Simulation summary

Within HSE06, monoclinic CaO₅Si₂ is found to have a calculated band gap of 6.96 eV. BaCr₂O₆Re in P6₃22 was studied in PBEsol with spin-orbit coupling in second variation, where its PBEsol orbital moment on the atom with the largest magnetic moment equals -0.034 Bohr magnetons. CrRuY in Imma was studied in r2SCAN, where its net spin moment equals 0.13 μB per atom. Within r2SCAN+rVV10, Hg2Te in Cmcm is found to have a V/N of 30.4 Å³ per atom. Within r2SCAN, NTa₄ in I4/mmm is found to have a V/N of 15.4 Å³ per atom. Within r2SCAN+rVV10, Au2CSe in P1 is found to have a ΔH_f of 0.02 eV atom⁻¹. anhydrite (calcium sulfate) in Cmcm was studied in r2SCAN, where its V/N equals 12.7 Å³ per atom. As measured, it has a volume of 12.76 Å³/atom (diffraction). KLi₆N₃Ni₂ in P3̄m1 was studied in r2SCAN, where its V/N equals 12.5 Å³ per atom. HfMnSc₂Se₆ in P31c was studied in r2SCAN+rVV10, where its ΔH_f equals -1.63 eV atom⁻¹. Within r2SCAN+rVV10, NiS (nickel(II) sulfide) in P3̄m1 is found to have a V/N of 16.0 Å³ per atom. Measurements on NiS (R3m) find a volume of 13.96 Å³/atom (diffraction). CaFe₂N₃Sc in P2/m was studied in r2SCAN, where its net spin moment equals 0.00 μB per atom. Within HSE06, Si₃N₄ (silicon nitride) in Imma is found to have a calculated minimum direct band gap of 3.41 eV. Measurements on Si3N4 (c (cubic), Fd-3m) find a band gap of 4.8 eV.